Simulation summary

[DFT (PBEsol)] ZnSr2N2 [#139], on the lattice of Ca2ZnN2: hole mass (harmonic mean over directions) = 0.572 m_e
[DFT (PBEsol)] Zr2Ni [I4/mcm]: resistivity from phonons at 300 K (in the basal plane) = 63.02 μΩ cm, resistivity from phonons at 300 K (along c) = 72.25 μΩ cm, electron-phonon coupling constant λ = 0.727, electrons' mean free path at 300 K = 2.305 nm
[PET-OMat-S (machine-learned potential)] InScN2 [#166]: lowest optical phonon at the zone centre (negative if imaginary) = 131.5 cm⁻¹, mean lattice thermal conductivity at 300 K = 9.852 W/(m K), lattice thermal conductivity across the c axis at 300 K = 10.93 W/(m K), lattice thermal conductivity along the c axis at 300 K = 7.694 W/(m K), mean lattice thermal conductivity at 300 K with a single isotope of each element = 9.859 W/(m K)
[HSE06 hybrid DFT] InLiSi [#216]: calculated smallest direct gap = 1.132 eV
[DFT (PBEsol)] Ti [#191], at 8 GPa: change in volume = -5.846 %
[EAM (force field)] ZrW2 [Fd-3m], -0.5% biaxial strain in the (110) plane: volume = 18.4 Å³/atom; vs experimental value: unstrained ZrW2 (Fd-3m): volume = 18.36 Å³/atom (diffraction)
[DFT (PBEsol)] AlB2N2P [#119], +2.4% biaxial strain in the (001) plane: bulk modulus = 192 GPa
[DFT-LDA] TiZrN2 [#187]: density of states within about 0.2 eV of the Fermi level = 0.263 states/eV per atom, mean Fermi velocity = 5.401 10⁵ m/s